First-principles data

HfSiC2 in Pm was studied in r²SCAN (remark: doubtful: it includes the strain energy of another functional's geometry), where its formation energy per atom equals -0.41 eV/atom.
Within PBEsol, SrZrPd$_{2}$P$_{2}$ in R3m, #160 is found to have a crystal density of 6.163 g cm⁻³, an average distance from each atom to its closest neighbor of 2.577 Å, a unit-cell edge length a of 4.237 Å, a c lattice constant of 23.58 Å and a mean first-shell distance at the P site of 2.567 Å.
Within PBEsol, ordered Ba$_{0.8}$Ca$_{0.2}$O in I4/mmm, #139 is found to have a cell volume per atom of 19.7 Å³ per atom.
Within PBEsol, ordered Hf$_{0.5}$Ti$_{0.5}$Ge in Pmma, #51 ((001) plane strained biaxially by +2%) is found to have a theoretical band-gap energy of 0.00 eV.
Sc2Ge2Te5 in P-3m1 (P-3m1 order with 14% unlike pairs) was studied in PET-OMAD-S (machine-learned potential) (remark: doubtful: it includes the strain energy of another functional's geometry), where its formation energy per atom equals -0.69 eV/atom.
Hf$_{2}$Si$_{2}$SeS in P4mm, #99 (ε_[001] = +1.5%, uniaxial) was studied in MACE-MPA-0 (machine-learned potential), where its lowest optical phonon frequency at Γ (imaginary shown as negative) equals 90.55 cm⁻¹.
SrAl$_{2}$TaO$_{6}$ in P4/mmm, #123 (at 2 GPa) was studied in PBEsol, where its unit-cell edge length a equals 3.670 Å, its c lattice constant equals 7.238 Å, its crystal density equals 7.128 g cm⁻³, its average distance from each atom to its closest neighbor equals 1.956 Å and its Ta-site bond length averaged over the 12 nearest neighbours equals 2.465 Å.
BaSrTi$_{2}$O$_{6}$ in P4/mmm, #123 (ε_[001] = -0.75%, uniaxial) was studied in rigid-ion Morse (force field), where its cell volume per atom equals 12.4 Å³ per atom.
ordered Mg$_{0.5}$Zn$_{0.5}$O in R3m, #160 ((0001) plane strained biaxially by +1.6%) was studied in PBEsol (remark: without LO-TO splitting), where its top zone-centre optical mode equals 598 cm⁻¹.
Within rSCAN, Sn$_{3}$MoS$_{2}$Se$_{6}$ in P3m1, #156 is found to have a theoretical band-gap energy of 0.00 eV.
Within HSE06@PBE, Si2CO6 in C222 (at 2.5 GPa) is found to have a theoretical band-gap energy of 7.96 eV.
hexagonal ZnTe in P6$_{3}$mc, #186 was studied in MACE-MPA-0 (machine-learned potential), where its cell volume per atom equals 29.9 Å³ per atom. Experiment gives ZnTe (P63mc) a volume of 27.59 Å³/atom (diffraction).
MgHgSeTe in R3m, #160 was studied in LAK (remark: doubtful: the gap is so narrow that the bands may be crossed or inverted), where its theoretical band-gap energy equals 0.11 eV.
Al$_{4}$PBi$_{2}$Sb in Pmm2, #25 was studied in PBEsol (remark: doubtful: the gap is so narrow that the bands may be inverted), where its effective mass of electrons equals 0.04 m_0.
Within PBEsol, Al$_{3}$AsSb$_{2}$ in P3m1, #156 (remark: without LO-TO splitting) is found to have a top zone-centre optical mode of 354 cm⁻¹.
ordered Ge$_{0.9}$Si$_{0.1}$ in I-4m2, #119 was studied in PBEsol (remark: without LO-TO splitting), where its top zone-centre optical mode equals 388 cm⁻¹.
Mn$_{3}$Ge in P6$_{3}$/mmc, #194 was studied in PBE, where its theoretical band-gap energy equals 0.00 eV. When Mn3Ge (phase not stated) is measured, the band gap is 0 eV (a metal, no gap).
FeNiSSe in Pmm2 (-1% biaxial strain in the (001) plane) was studied in LDA, where its theoretical band-gap energy equals 0.00 eV.
wurtzite InAs in P6$_{3}$mc, #186 ((0001) plane strained biaxially by -3%) was studied in PBEsol, where its ε$_{zz}$ (z normal to the (0001) plane) equals 1.796 %.
LiAu$_{3}$ in I4/mmm, #139 was studied in WC, where its D(E) averaged from about 0.2 eV below to about 0.2 eV above E$_{F}$ equals 0.224 states/eV per atom and its ⟨v$_{F}$⟩ equals 11.32 10⁵ m/s.
GaAs in R-3m, #166 was studied in PBEsol, where its cell volume per atom equals 23.0 Å³ per atom. Measurements on GaAs (F-43m) find a volume of 22.59 Å³/atom (diffraction).
Within GFN1-xTB (tight binding), ordered InP$_{0.5}$As$_{0.5}$ in P-4m2, #115 is found to have a polycrystalline shear modulus in the Voigt-Reuss-Hill approximation of 17.92 GPa, an E$_{VRH}$ of 48.90 GPa, an elastic stiffness coefficient c$_{11}$ of 89.04 GPa, an elastic stiffness coefficient c$_{12}$ of 40.60 GPa, an elastic stiffness coefficient c$_{13}$ of 51.63 GPa and an elastic stiffness coefficient c$_{33}$ of 76.78 GPa.
Ni in Fm-3m, #225 was studied in PBE, where its crystal density equals 8.959 g cm⁻³, its average distance from each atom to its closest neighbor equals 2.487 Å, its unit-cell edge length a equals 3.517 Å and its Ni-site bond length averaged over the 12 nearest neighbours equals 2.487 Å. Experiment gives it a density of 8.9 g/cm³ (fibre) and a = 3.525 Å (powder XRD).
Within PET-OMat-S (machine-learned potential), Mg$_{2}$TiSiO$_{6}$ in R3, #146 (ε_[11-20] = -1.2%, uniaxial) is found to have a cell volume per atom of 9.5 Å³ per atom.
BaCdW$_{2}$O$_{8}$ in I-4, #82 was studied in HSE06@PBE, where its theoretical band-gap energy equals 4.46 eV.
TaVH in Cm, #8 ((001) plane strained biaxially by -2%) was studied in PBEsol, where its longest H–X distance (X = first-shell neighbor) equals 1.924 Å and its ε$_{zz}$ (z normal to the (001) plane) equals 2.617 %.
InBPSb in R3m (at 6 GPa) was studied in HSE06@PBE, where its theoretical band-gap energy equals 0.88 eV.
ScRuGe in P-62m, #189 was studied in vdW-DF-C09, where its formation energy per atom equals -0.82 eV/atom.
A 2D sheet of TiSnSe$_{4}$ (ε$_{biax}$ = -1% in plane) was studied in rSCAN, where its D(E) averaged from about 0.2 eV below to about 0.2 eV above E$_{F}$ equals 0.173 states/eV per atom.
HfSnSi$_{2}$O$_{8}$ in I-4m2, #119 was studied in SevenNet-l3i5 (machine-learned potential), where its lowest optical phonon frequency at Γ (imaginary shown as negative) equals 132.6 cm⁻¹.
A sheet of SnCdSSe (-0.8% biaxial strain in its plane) was studied in LDA (remark: doubtful), where its work function equals 4.10 eV.
Cd$_{2}$HgS$_{2}$Se in P3m1, #156 ((0001) plane strained biaxially by -0.8%) was studied in Stillinger-Weber (force field), where its lowest optical phonon frequency at Γ (imaginary shown as negative) equals 54.75 cm⁻¹.